Simulation summary

formula, symmetry, system, method, remark, mean atomic volume [Å³/atom], expt.
Cs2RuI6, Fm-3m, -, MACE-MPA-0 (machine-learned potential), -, 44, -
RbTaI6, R-3m, -, GGA-PBEsol, doubtful: it relaxed to a cell whose proportions differ from the given one's by over 8%, 42, -
tetragonal V3Ta2Al, P4/mmm, -, GGA-PBEsol, -, 15, -
tetragonal MgZn2Se3, I-4m2, -, GGA-PBEsol, -, 24, -
ordered chalcopyrite zinc tin phosphide, -, biaxially strained by +3% in the (110) plane, PET-OMAD-S (machine-learned potential), -, 23, -
Ti5Pd2NiSi8, Pm, -, GGA-PBEsol, -, 14, -
orthorhombic tridymite (SiO2), C2221, -, N12, -, 16, volume = 15.08 Å³/atom (diffraction)
A15 Cr3Pt, Pm-3n, -, GGA-PBEsol, -, 12, volume = 13.03 Å³/atom (diffraction)
TaRuFeIn, F-43m, -, r2SCAN+rVV10, -, 15, -
orthorhombic Ta5Rh, Cmmm, +3% uniaxial deformation along [100], PET-OMAD-S (machine-learned potential), -, 17, -
Ti5Cu6Al, Immm, +0.8% biaxial strain in the (010) plane, r²SCAN, -, 14, -
orthorhombic VW2Si6, Immm, at 12 gigapascals, r²SCAN, -, 13, -
orthorhombic Li2CdSiSe4, Pmn21, -, r²SCAN, -, 24, -
orthorhombic CsRb3P2Br10, Pmm2, -, GGA-PBEsol, -, 35, -
orthorhombic CdHgZn2S4, Fmm2, -, r²SCAN, -, 22, -
KCN, R3m, at 10 GPa, MACE-MPA-0+D3(BJ) (machine-learned potential), -, 15, -
cubic HfVF6, Fm-3m, -, TPSS, -, 17, volume = 16.25 Å³/atom (diffraction)
monoclinic Ge4SeTe3, Pm, at 2 gigapascals, GGA-PBEsol, -, 24, -
CrPd6In, P4/mmm, -, GGA-PBEsol, -, 15, -
orthorhombic RbKAuBr4, Pmmm, -, MACE-MPA-0 (machine-learned potential), -, 39, -
monoclinic GaAl3P2As2, C2, -, BEEF-vdW, -, 22, -
monoclinic V8CrTa, C2/m, -, HSE, -, 13, -
tetragonal La2Co4InGa3, P-4m2, -, GGA-PBEsol, -, 17, -
orthorhombic scandium(III) sulfide (Sc2S3), Fddd, +0.8% uniaxial deformation along [001], SevenNet-l3i5 (machine-learned potential), -, 22, -
monoclinic ZnN6, C2, -, GGA-PBEsol, -, 14, -
CsCl-type RhIn, Pm-3m, +0.5% biaxial strain in the (110) plane, r²SCAN, -, 17, unstrained RhIn (Pm-3m): volume = 16.32 Å³/atom (diffraction)
FeCoMn, Pnma, -, HSE12s, -, 10, -
tetragonal Sr4Hf3O10, I4/mmm, at 15 gigapascals, PET-OMat-S+D3(BJ) (machine-learned potential), -, 13, -
BaSrCa2P2O, I4mm, -, r²SCAN, -, 25, -
orthorhombic SnSiO3, Cmcm, -, GGA-PBEsol, -, 11, -
trigonal Li3AgLu4Se8, P-3m1, -, PET-OMAD-S (machine-learned potential), -, 22, -
cubic La3RuSn, Pm-3m, at 4 gigapascals, optPBE-vdW, -, 31, -